Calculated properties

HSE06 with spin-orbit coupling predicts that Cd$_3$O$_2$S [Cc] has a computed band gap of 1.1 eV. r2SCAN predicts that V$_4$SiSb$_2$ [I4/mcm] has a bulk modulus of 89 GPa. HSE06 (on a learned potential's structures, which DFT didn't relax again where its forces were small, with any size correction from that potential's own relaxations, and in HSE06's lattice) gives NaCr$_3$O$_8$ [C2/m] a migration barrier for interstitial Cu along the easiest path, by HSE06 of 0.602 eV. r2SCAN gives a (103)-oriented surface of Sc$_5$Sb$_4$Se [Immm] a surface energy of 0.7 J/m². r2SCAN gives DyRhSb [Pnma] a bulk modulus of 122 GPa. r2SCAN gives NaInS$_2$ [I$\bar{4}$2d] a volume of 27 Å³ per atom. As measured, NaInS2 (R-3m) has a volume of 20.76 Å³/atom (diffraction). r2SCAN+rVV10 gives CePt2In6Pb [I4/mmm] (remark: the magnetic order is undecided) a largest atomic moment of 0.97 μB, a magnetisation of 0.00 T, a size of the spin polarisation at Fermi level of 0.00 % and a lead of parallel spins over the best other order of -2 meV per magnetic atom. r2SCAN gives Y$_6$CoTe$_2$ [Amm2] a volume of 27 Å³ per atom.